Sr2CoWO6 (P21/c): theory against experiment

Volume: calculated: r2SCAN+U 12.5 Å³/atom; PBE+U 12.97 Å³/atom; r2SCANh 12.35 Å³/atom | lab: 12.39 Å³/atom (diffraction)